## AuZnAl (space group Fddd, #70)
r²SCAN results
volume per atom: 18.1 Å³ per atom

## Y₁₅Ge₁₆VO₅₆ (space group Cm, #8)
r²SCAN results
volume per atom: 11.0 Å³ per atom

## BaScO3 (space group Pm-3m)
r2SCAN+rVV10 results
volume per atom: 14.4 Å³ per atom

## Fe₃Al₂ (space group Fdd2, #43)
r²SCAN results
volume per atom: 12.6 Å³ per atom

## CuNi2O4 (space group C2/m)
r2SCANh results
volume per atom: 9.7 Å³ per atom

## Zn₆VO₄(PO₄)₃ (space group P1, #1)
HSE06 results
volume per atom: 13.6 Å³ per atom

## ordered AgCd₀.₇₅Zn₀.₂₅ (space group P4/mmm, #123)
r²SCAN results
volume per atom: 17.9 Å³ per atom

## MnPd₃O₆ (space group Cmmm, #65)
r2SCAN+U results
volume per atom: 11.2 Å³ per atom

## Nb₁₅CoB₁₆ (space group Cmm2, #35)
r²SCAN results
volume per atom: 11.3 Å³ per atom

## SmPdIn (space group P-62m)
r²SCAN results
volume per atom: 22.5 Å³ per atom

## Fe₃Ni₂ (space group P4/mmm, #123)
r²SCAN results
volume per atom: 11.3 Å³ per atom

## Mg4Ti5NbO16 (space group P1)
r²SCAN results
volume per atom: 11.1 Å³ per atom

## Cu₁₅ZnAl₄ (space group P4/mmm, #123)
r²SCAN results
volume per atom: 12.0 Å³ per atom

## K₂ZrI₆ (space group R3̄, #148)
r2SCAN+rVV10 results
volume per atom: 41.0 Å³ per atom

## ScCuGe (space group P6̄2m, #189)
r2SCAN+rVV10 results
volume per atom: 15.9 Å³ per atom

## Ca₂NiGe₂ (space group C2/m, #12)
r²SCAN results
volume per atom: 20.7 Å³ per atom

## alpha-NaFeO2-type KBiS₂
r2SCAN+rVV10 results
volume per atom: 26.8 Å³ per atom
observed: volume = 27.18 Å³/atom (293 K, diffraction)

## RuPdAl₂ (space group P4/mmm, #123)
r²SCAN results
volume per atom: 13.7 Å³ per atom

## BiGa3(NO2)4(NO3)16 (space group I-4)
HSE06+D3 results
volume per atom: 13.5 Å³ per atom

## Cs₃In₂I₇ (space group I4/mmm, #139)
r2SCAN+rVV10 results
volume per atom: 46.7 Å³ per atom

## Ta₂OsB₂ (space group P4/mnc, #128)
r²SCAN results
volume per atom: 11.8 Å³ per atom

## Ti2ZnN (space group Cmcm)
r²SCAN results
volume per atom: 12.6 Å³ per atom

## In₂O(PO₄) (space group P1̄, #2)
r²SCAN results
volume per atom: 12.6 Å³ per atom
observed: volume = 12.28 Å³/atom (diffraction)

## Ca7Mg4VO12 (space group P3m1)
PBE0 results
volume per atom: 11.9 Å³ per atom